DFT results

compound, symmetry, case, measured, functional, remark, result
CoFe3B4, Pm, -, -, GGA-PBEsol, -, calculated band gap 0.00 eV
AgGa, R-3m, on the lattice of AgAl, -, GGA-PBE, -, density of states within about 0.2 eV of the Fermi level 0.344 states/eV per atom
CuNi3Sn2Bi, Cm, -2% uniaxial strain along [001], -, GGA-PBEsol, -, "density of states within about 0.2 eV of the Fermi level 0.486 states/eV per atom; energy relative to the unstrained cell 2.008 meV/atom; uniaxial stress, positive in tension -2.195 GPa"
Ag3 Br2 Cl2 Cu1, R3̄m, -, -, GFN1-xTB (tight binding), -, mean electron mass 0.55 electron masses
chalcopyrite CdGeAs₂, I4̄2d, (001)-plane biaxial strain: +0.75%, -, r²SCAN, -, volume 25.5 Å³ per atom
ZrSSe, P3m1, -, -, optB88-vdW, -, volume 24.2 Å³ per atom
SnSi2Ge3, I-4m2, -, -, r²SCAN, -, hole mass (harmonic mean over directions) 0.078 m_e
O6 S2 Sn1, Pa3̄, -, -, LDA, -, volume 13.3 Å³ per atom
zinc-blende CdTe, F-43m, at 1 GPa, CdTe (F-43m) at ambient pressure: volume = 34.01 Å³/atom (diffraction), GGA-PBE, -, volume 35.0 Å³ per atom
C1 V1, P6₃/mmc, NiAs-type starting geometry, "C1 V1 (NaCl type, Fm-3m): band gap = 0 eV (a metal, no gap)", r²SCAN, -, calculated band gap 0.00 eV
Ag1 Li1 O1, I4/mmm, -, -, PBE+D3, -, volume 13.3 Å³ per atom
Hf1 Ir2 Si4 Ti1, Pm, -, -, GGA-PBEsol, -, lattice constant a 4.687 Å; lattice constant b 3.865 Å; lattice constant c 6.405 Å; density 10.35 g/cm³; mean distance to the nearest neighbour 2.419 Å; β of the conventional cell 90.91 °
ordered Sn₀.₅Ge₀.₅Te, Cm, (100)-plane biaxial strain: -0.5%, -, HSE06@PBE, "doubtful: the step to a band edge, which was taken from another method's bands, may not hold here", calculated band gap 0.37 eV
Sr2RuSnO6, P4/mmm, at 8 GPa, -, PET-OMat-S (machine-learned potential), not the ground state, volume 12.6 Å³ per atom
S8 Sn2 Ti1 Zr1, -, "two-dimensional (2D) nanosheet, biaxially strained in plane by +1.5%", -, HSE, -, calculated smallest direct gap 1.069 eV
rutile SnO₂, P4₂/mnm, (001)-plane biaxial strain: +3%, "unstrained SnO2 (tetragonal, P42/mnm): band gap = 3.54 eV (300 K)", HSE06@PBE, -, calculated smallest direct gap 2.463 eV
As2 Ge1 Pb1, R3m, -, -, PET-OMAD-S (machine-learned potential), doubtful: it includes the strain energy of another functional's geometry, energy of formation 0.11 eV per atom
Co1 Mg1 O2, R3̄m, -, -, MACE-MPA-0 (machine-learned potential), -, elastic constant C44 66.42 GPa; Poisson's ratio (Hill average) 0.289; longitudinal speed of sound in a polycrystal 7.273 km/s; transverse speed of sound in a polycrystal 3.964 km/s; elastic Debye temperature 612.9 K
ordered Sc₀.₅Al₀.₅N, C2/m, (010)-plane biaxial strain: -0.8%, -, GGA-PBEsol, -, calculated smallest direct gap 1.631 eV
Mo1 S2, -, two-dimensional (2D) nanosheet, -, HSE03, -, electron affinity 4.06 eV
O6 Pb1 Ru2 Sr1, Imm2, cell parameters taken from BaSrRu₂O₆, -, revPBE, -, net moment 0.36 μB per atom
Ag1 In1 Ti2, P4mm, +2% strain applied along the [100] axis, -, r2SCAN+rVV10, -, density of states within about 0.2 eV of the Fermi level 0.802 states/eV per atom; mean Fermi velocity 3.130 10⁵ m/s
ordered AlP₀.₅As₀.₅, R3m, "ε_biax = +1% in the (0001) plane, all other strains zero", -, PBE0@PBE, -, calculated smallest direct gap 3.548 eV
SrMn2P4, Fddd, -, -, GGA-PBE, -, net moment 0.05 μB per atom